With SevenNet-l3i5 (machine-learned potential), we obtain for Ti<sub>2</sub>CuSn (space group P4/mmm) a lowest optical phonon at the zone centre (negative if imaginary) of 107.5 cm⁻¹.

With PBEsol+D3, we obtain for LiRb2TeF (space group P4/mmm) an energy of formation of -1.69 eV/atom.

With r²SCAN+D3(BJ), we obtain for scheelite strontium tungstate a mean electronic relative permittivity of 3.375, a long-wavelength refractive index (mean over directions) of 1.837 and a birefringence (extraordinary less ordinary index) of 0.009. Measurements on it find a refractive index of 1.8719 (at 589 nm, along c).

Calculations on Cs<sub>2</sub>SeI<sub>4</sub> (space group I4/mmm) with HSE06 yield a computed band gap of 2.60 eV.

Calculations on Mg<sub>2</sub>CdHgTe<sub>4</sub> (space group Pm) with MACE-MPA-0 (machine-learned potential) yield an energy of formation of -0.57 eV/atom.

Calculations on wurtzite BAs (space group P63mc) (at 8 GPa) with r²SCAN yield a computed band gap of 1.27 eV. In experiments on BAs (cubic (zinc blende), F-43m) at ambient pressure, the band gap is 1.82 eV (single crystal, 300 K, UV-visible absorption).

Calculations on Sc2ZrPdCu2Al3 (space group Amm2) with PBEsol yield an energy of formation of -0.59 eV/atom.

Calculations on In2SnBi2 (space group C2/m) (+0.5% biaxial strain in the (100) plane) with HSE06 yield a computed band gap of 0.00 eV.

With PBEsol, we obtain for Ba<sub>4</sub>SbCl<sub>5</sub> (space group Immm) (remark: doubtful) a mean electron mass of 0.43 m_e.

With HSE06, we obtain for CuAl (space group Pm-3m) (+2.4% biaxial strain in the (001) plane) (remark: without LO-TO splitting) a top optical phonon of 242 cm-1.

Calculations on Sn6STe5 (space group P-3m1) (on the lattice of Pb6STe5) with optB86b-vdW (remark: doubtful: the gap is so narrow that the bands may be crossed or inverted) yield a computed smallest direct gap of 0.159 eV.

Calculations on MgYIr<sub>2</sub>Ga<sub>2</sub> (space group P-3m1) ((0001) biaxial strain, ε<sub>∥</sub> = +2%, ε<sub>⊥</sub> = 0) with r²SCAN yield a density of states within about 0.2 eV of the Fermi level of 0.272 states/eV per atom, an energy relative to the unstrained cell of 15.10 meV/atom and a mean in-plane stress, positive in tension of 6.406 GPa.

Calculations on CuZn<sub>2</sub>GaTe<sub>4</sub> (space group I-42m) (at the lattice parameters of CuCd<sub>2</sub>GaTe<sub>4</sub>) with PBEsol yield a computed smallest direct gap of 0.259 eV.

With PBEsol, we obtain for rhombohedral RbK₂LaBr₆ (space group R3) (remark: without LO-TO splitting) a top optical phonon of 161 cm-1.

Calculations on SiSn (space group P-6m2) (at p = 1 GPa) with PET-OMAD-S (machine-learned potential) (remark: without LO-TO splitting) yield a top optical phonon of 433 cm-1.

Calculations on CsPdBr<sub>3</sub> (space group C2/m) ((100) biaxial strain, ε<sub>∥</sub> = +4.5%, ε<sub>⊥</sub> = 0) with r²SCAN yield an energy relative to the unstrained cell of 8.178 meV/atom and a mean in-plane stress, positive in tension of 0.665 GPa.

Calculations on InGa4P2Sb3 (space group R3m) (at 4 GPa) with PET-OMat-S (machine-learned potential) yield a lowest optical phonon at the zone centre (negative if imaginary) of 28.93 cm⁻¹.

With SevenNet-l3i5 (machine-learned potential), we obtain for Co2RhNi3Cd6 (space group Immm) an energy of formation of 0.12 eV/atom.

With LDA, we obtain for Cs<sub>3</sub>Ag<sub>2</sub>I (space group P4/mmm) (remark: doubtful: it relaxed to a cell whose proportions differ from the given one's by over 8%) a lowest optical phonon at the zone centre (negative if imaginary) of 23.47 cm⁻¹.

Calculations on SrCa<sub>3</sub>Ni<sub>4</sub>C<sub>4</sub> (space group I-42m) with r²SCAN yield a density of states within about 0.4 eV of the Fermi level of 0.400 states/eV per atom, a highest zone-centre vibration of the computed cell of 815.0 cm⁻¹ and an energy of mixing from CaNiC and SrNiC in the P42/mmc structure of 5.651 meV/atom.

Calculations on WCo3Al2 (space group P4/mmm) (-1.5% biaxial strain in the (001) plane) with HSE06 yield a volume of 11.3 Å³/atom.

With HSE06, we obtain for BaSrPdAg (space group Amm2) (+2% biaxial strain in the (001) plane) a density of states within about 0.2 eV of the Fermi level of 0.455 states/eV per atom, a mean Fermi velocity of 5.410 10⁵ m/s, an energy relative to the unstrained cell of 3.756 meV/atom and a mean in-plane stress, positive in tension of 0.902 GPa.

With PET-MAD-S 1.6 (machine-learned potential), we obtain for LaPt4Pd (space group F-43m) a longitudinal speed of sound in a polycrystal of 3.853 km/s, a transverse speed of sound in a polycrystal of 1.759 km/s and an elastic Debye temperature of 223.8 K.

Calculations on strontium peroxide (space group Immm) (at the lattice parameters of CaO<sub>2</sub>) with HSE06 yield a mean distance to the nearest neighbour of 1.763 Å and a mean distance from the Sr site to its 8 nearest neighbours of 2.410 Å.